{"formula": "Br2NbTe2", "sg": "C2/m", "xc": "r2SCAN+rVV10", "density [g/cc]": 5.75, "formation energy with respect to competing phases [meV per atom]": 55, "energy of cohesion [eV per atom]": 3.63}
{"formula": "LiGaSi2N4", "sg": "P21", "xc": "HSE06", "formation energy from the elements [eV per atom]": -1.04}
{"formula": "laurite (RuS2)", "xc": "PBE", "net magnetization [μB/atom]": 0.00}
{"formula": "K3Cu3AuF12", "sg": "C2/c", "xc": "r2SCAN", "formation energy from the elements [eV per atom]": -2.10}
{"formula": "As3Pt4Sn6Te3", "sg": "R3", "xc": "r2SCAN", "filled d-band upper edge position [eV]": -2.76}
{"formula": "Mg2SeTe", "sg": "P-6m2", "xc": "r2SCAN", "density [g/cc]": 4.52, "formation energy with respect to competing phases [meV per atom]": 83, "energy of cohesion [eV per atom]": 3.24}
{"formula": "sulvanite Cu3NbSe4", "xc": "HSE06", "calculated min. direct gap [eV]": 2.79, "density [g/cc]": 5.27, "formation energy with respect to competing phases [meV per atom]": -131, "experiment": "smallest direct gap = 2.45 eV (powder, optical absorption)"}
{"formula": "NaLiZn2N2", "sg": "P-4m2", "xc": "r2SCAN", "density [g/cc]": 4.79, "energy of cohesion [eV per atom]": 2.61}
{"formula": "Bi2HfO4Se", "sg": "Pc", "xc": "r2SCAN+rVV10", "formation energy from the elements [eV per atom]": -2.08}
{"formula": "F6HgSn", "sg": "R-3", "xc": "HSE06", "calculated electronic band gap [eV]": 4.51}
{"formula": "LiMnO4Ti", "sg": "C2/c", "xc": "PBE", "net magnetization [μB/atom]": 0.00}
{"formula": "FeO5S", "sg": "P4/n", "xc": "r2SCAN", "density [g/cc]": 3.67, "energy of cohesion [eV per atom]": 4.38, "N(EF) [per eV per atom]": 0.17}
{"formula": "LaMg3Sb3", "sg": "R-3", "xc": "r2SCAN with spin-orbit coupling", "VB-edge spin splitting Δv from r2SCAN [meV]": 0.000, "r2SCAN Rashba coefficient αR at the valence band maximum [eV Å]": 0.00, "spin splitting at the bottom of the conduction band with the r2SCAN meta-GGA [meV]": 0.000, "r²SCAN conduction-band-edge Rashba constant [eV Å]": 0.00, "valley splitting Δv of the valence band edge at the r²SCAN level [meV]": 0.000}
{"formula": "AsF7Pb", "sg": "P-1", "xc": "r2SCAN", "formation energy from the elements [eV per atom]": -2.45}
{"formula": "F3LiPb", "sg": "R-3", "xc": "r2SCAN+rVV10", "calculated electronic band gap [eV]": 3.95}
{"formula": "LiMg2FeO4", "sg": "I4/mmm", "xc": "r2SCAN+U", "rigidity modulus [GPa]": 118, "modulus of elasticity [GPa]": 283}
{"formula": "MoO3Tl", "sg": "P4mm", "xc": "r2SCAN", "formation energy from the elements [eV per atom]": -1.66}
{"formula": "BiKO5Si", "sg": "P321", "xc": "r2SCAN", "atomic volume [Å³ per atom]": 13.9}
{"formula": "BaNiO5Tb2", "sg": "Immm", "xc": "HSE06", "remark": "4f levels left out", "calculated electronic band gap [eV]": 3.52}
{"formula": "MnMo2O7", "sg": "R-3", "xc": "PET-OMat, Reuss's bound at 300 K (on a structure that the potential relaxed and DFT didn't)", "KR (300 K, MLIP) [GPa]": 13}
{"formula": "NiRhHg4", "sg": "P4/mmm", "xc": "r2SCAN", "incompressibility [GPa]": 96}
{"formula": "AsCrPd", "sg": "P-62m", "xc": "PBE", "density [g/cc]": 8.22, "formation energy with respect to competing phases [meV per atom]": 63, "energy of cohesion [eV per atom]": 3.79, "N(EF) [per eV per atom]": 0.21}
{"formula": "LiAlO2", "sg": "I41/amd", "xc": "HSE06", "atomic volume [Å³ per atom]": 7.7, "experiment": "LiAlO2 (P41212): volume = 10.43 Å³/atom (345 K, diffraction)"}
{"formula": "BeCuP", "sg": "F-43m", "xc": "r2SCAN", "net magnetization [μB/atom]": 0.00}